DFT results

crystal & space group & system & theory & remark & result & measured \\
\hline
In & No. 191 & - & RPBE+D3 & - & volume per atom 28.3 Å3/atom & In (I4/mmm): volume 26.14 Å³/atom (diffraction) \\
InAg$_3$O$_2$ & No. 51 & - & DFT-PBEsol & - & DOS near E$_F$ (about ±0.4 eV) 0.181 states/eV per atom & - \\
GaAl2N3 & P3m1 & +0.5% biaxial strain in the (0001) plane & DFT-PBE & - & volume per atom 11.1 Å3/atom & - \\
MnCo6Ni5 & P3m1 & - & PET-OMat-S (machine-learned potential) & - & volume per atom 10.8 Å3/atom & - \\
cubic double perovskite Ba$_2$BiTaO$_6$ & - & - & WC & - & calculated energy band gap 2.57 eV & Ba2BiTaO6 (R-3): band gap 3.2 eV (film, 40 nm, optical absorption) \\
SnSi$_3$ & No. 164 & -1.5% biaxial strain parallel to (10$\bar{1}$0) & PET-OMat-S (machine-learned potential) & without LO-TO splitting & maximum zone-center phonon frequency (no LO-TO splitting) 472 cm⁻¹ & - \\
Al$_3$In$_2$N$_5$ & No. 166 & - & DFT-PBE & - & polycrystalline shear modulus in the Voigt-Reuss-Hill approximation 133.1 GPa; aggregate Young's modulus Y (VRH) 329.0 GPa; C$_{11}$ 410.3 GPa; C$_{12}$ 128.7 GPa; C$_{13}$ 78.15 GPa & - \\
anatase (TiO$_2$) & - & +2.4% [001] uniaxial strain, lateral dimensions fixed & GFN1-xTB (tight binding) & - & strain energy 2.190 meV per atom; uniaxial tensile stress (negative in compression) 2.804 GPa & - \\
MnZnTiO$_4$ & No. 74 & +0.75% strain applied along the [001] axis & rigid-ion Morse (force field) & - & strain energy 0.273 meV per atom; uniaxial tensile stress (negative in compression) 1.041 GPa & - \\
TaNbP2 & Imm2 & +1.5% biaxial strain in the (001) plane, other dimensions held & DFT-r2SCAN & - & strain energy 10.91 meV per atom; average in-plane stress (tensile positive) 7.292 GPa & - \\
Nb & - & - & WC & - & DOS near E$_F$ (about ±0.2 eV) 1.484 states/eV per atom; ⟨v$_F$⟩ 5.711 10⁵ m/s; polycrystalline shear modulus in the Voigt-Reuss-Hill approximation 27.62 GPa; aggregate Young's modulus Y (VRH) 78.86 GPa; C$_{11}$ 261.1 GPa; C$_{12}$ 142.0 GPa & shear modulus 37 GPa, Young's modulus 103.4 GPa (298 K), C11 247 GPa (single crystal, 300 K), C12 134.5 GPa (bcc, single crystal, 300 K) \\
AlGaMgS4 & - & sheet & DFT-PBE & doubtful & WF 7.28 eV & - \\
TlSe-type InGaSe$_2$ & - & +1.5% biaxial strain parallel to (110) & WC & - & volume per atom 24.9 Å3/atom & - \\
SrEu & No. 65 & [010]–[001] shear strain: +3% & PBE+D3(BJ)+U & - & magnetic moment 0.00 μB per atom & - \\
CsCl-type LiAu & Pm-3m & - & PBE+D3(BJ) & - & volume per atom 14.3 Å3/atom & - \\
orthorhombic GeS & - & - & GW (G0W0 from PBEsol) & - & calculated minimum direct energy gap 1.732 eV & smallest direct gap 1.7 eV (single crystal, 20 K, photoreflectance) \\